Simulation summary

According to DFT (PBEsol), Al2Ga2N3Sb in Pm has an energy of formation of -0.34 eV/atom.
At the rev-vdW-DF2 level, h-boron nitride (uniaxially strained by +1.6% along [1-100]) shows an energy relative to the unstrained cell of 5.731 meV/atom and a uniaxial stress, positive in tension of 13.04 GPa.
At the r2SCAN meta-GGA level, Mg3SnS2Te2 in P4/mmm shows an energy of formation of -0.93 eV/atom.
At the BLYP level, FeCo in P4/mmm shows a density of states within about 0.2 eV of the Fermi level of 1.050 states/eV per atom, a spin polarisation near the Fermi level of -48.81 % and a largest spin moment on one atom of 2.387 μB. Measurements on FeCo (Pm-3m) find an ordered moment of 2.9 μB (for Fe).
According to PBE+D3(BJ), MoSSe in P63mc has a density of 6.228 g/cm³, a mean distance to the nearest neighbour of 2.444 Å, a lattice constant a of 3.211 Å, a lattice constant c of 12.36 Å and a mean distance from the Mo site to its 6 nearest neighbours of 2.463 Å.
According to DFT (PBEsol), Mg4ZrSnO8 in F-43m has an energy of formation of -2.71 eV/atom.
At the DFT (PBEsol) level, Al12NbTaTi2 in Pmmm shows a density of states within about 0.4 eV of the Fermi level of 0.307 states/eV per atom.
According to rSCAN, Ge2Sc2Te5 in Cm (remark: doubtful: it includes the strain energy of another functional's geometry) has an energy of formation of -0.76 eV/atom.
According to PBE+U, Ag2MnInF7 in Imma has a largest spin moment on one atom of 4.660 μB.
At the DFT (PBEsol) level, ordered In0.375Al0.625N in P3m1 (under uniaxial strain of +4.5% in the [0001] direction, other dimensions fixed) shows a mean distance to the nearest neighbour of 1.980 Å, a shortest distance from In to its first shell of neighbours of 2.108 Å and a longest distance from In to its first shell of neighbours of 2.258 Å.
According to LCBOP (force field), cubic diamond (carbon) (uniaxially strained by -1% along [001]) has an energy relative to the unstrained cell of 1.868 meV/atom and a uniaxial stress, positive in tension of -10.55 GPa.
According to DFT-LDA, Ge3Hf3N8 in Pm has a density of 7.396 g/cm³, a mean distance to the nearest neighbour of 1.897 Å, a lattice constant a of 8.036 Å, a lattice constant b of 3.255 Å, a lattice constant c of 8.155 Å and a β of the conventional cell of 114.4 °.
At the DFT (PBE) level, TiSc2SrO6 in Imm2 shows a mean electron mass of 3.61 m_e.
According to DFT-LDA, InSb (indium antimonide) in P63/mmc has a density of states within about 0.4 eV of the Fermi level of 0.576 states/eV per atom.
At the PET-OMAD-S (machine-learned potential) level, InAuK2Br6 in Fm-3m shows a volume of 31.7 Å³/atom.
At the PET-OMAD-S (machine-learned potential) level, Al2GaN3 in Cm ((010) biaxial strain, ε = -0.75%) shows an energy relative to the unstrained cell of 1.478 meV/atom and a mean in-plane stress, positive in tension of -2.896 GPa.
At the DFT (PBEsol) level, RuCoIrPtSi8 in Pmm2 (-1.2% biaxial strain in the (001) plane) shows a density of states within about 0.4 eV of the Fermi level of 0.350 states/eV per atom.
According to AM05, FeAs (iron arsenide) in P63/mmc (P63/mmc before relaxation) has a net moment of 0.46 μB/atom.
At the DFT (PBE) level, SnGe2Se3 in Cm ((001) biaxial strain, ε = +0.8%) shows a longest distance from Se to its first shell of neighbours of 3.208 Å and a strain normal to the (001) plane of -0.834 %.
At the MACE-MPA-0+D3(BJ) (machine-learned potential) level, O3-RhNaO2 in R-3m ((0001) biaxial strain, ε = +1.5%) shows an energy relative to the unstrained cell of 4.181 meV/atom and a mean in-plane stress, positive in tension of 4.038 GPa.
According to DFT (PBEsol), cubic BaPbO3 in Pm-3m has a shear modulus (Hill average) of 66.14 GPa, a Young's modulus (Hill average) of 166.1 GPa, an elastic constant C11 of 227.2 GPa, an elastic constant C12 of 56.14 GPa and an elastic constant C44 of 55.63 GPa.
According to SCAN, ReWS2Se2 in P-6m2 (at p = 4 GPa) has a net moment of 0.11 μB/atom.
According to PBE+D3, TlCuBa2O5 in P4/mmm ((001) biaxial strain, ε = +3%) (remark: doubtful) has a density of states within about 0.2 eV of the Fermi level of 0.692 states/eV per atom.
According to PBE0@PBE, wurtzite zinc oxide in P63mc has a computed smallest direct gap of 3.249 eV. When ZnO (P63mc) is measured, the band gap is 3.37 eV (powder, 10 K, photoluminescence).
At the DFT (PBE) level, vacancy-ordered double perovskite potassium hexabromoplatinate(IV) shows a lowest optical phonon at the zone centre (negative if imaginary) of -25.85 cm⁻¹.
At the DFT (PBEsol) level, ordered Zr0.5Ti0.5N in P-6m2 ((0001) biaxial strain, ε = +0.75%) shows a lowest optical phonon at the zone centre (negative if imaginary) of 207.3 cm⁻¹.
According to CHGNet 0.3.0 (machine-learned potential), TiNaNBr in R3m ((11-20) biaxial strain, ε = +2%) has an energy relative to the unstrained cell of 3.400 meV/atom and a mean in-plane stress, positive in tension of 1.671 GPa.
According to DFT (PBE), GaP (gallium phosphide) in P63mc (lattice parameters set to GaAs values) has a mean electron mass of 0.05 m_e. In the lab, GaP (F-43m) shows an electron mass of 0.25 m_e (n-type, cyclotron mass, B along [100], pulsed-field cyclotron resonance).
At the AM05 level, VBiN2Br2 in Amm2 (remark: doubtful: it includes the strain energy of another functional's geometry) shows an energy of formation of 0.67 eV/atom.
According to r2SCAN+D3(BJ)-ATM, W3ReS5Se3 in P3m1 has an energy of formation of -0.70 eV/atom.
At the DFT (PBE) level, V2STe2 in P3m1 ((0001) biaxial strain, ε = -1.2%) (remark: doubtful) shows a density of states within about 0.4 eV of the Fermi level of 0.662 states/eV per atom, a largest spin moment on one atom of 0.994 μB and an energy relative to the unstrained cell of 4.618 meV/atom.
At the DFT-LDA level, TiZrBa2O6 in Fm-3m ((001) biaxial strain, ε = +1.5%) shows a volume of 13.5 Å³/atom.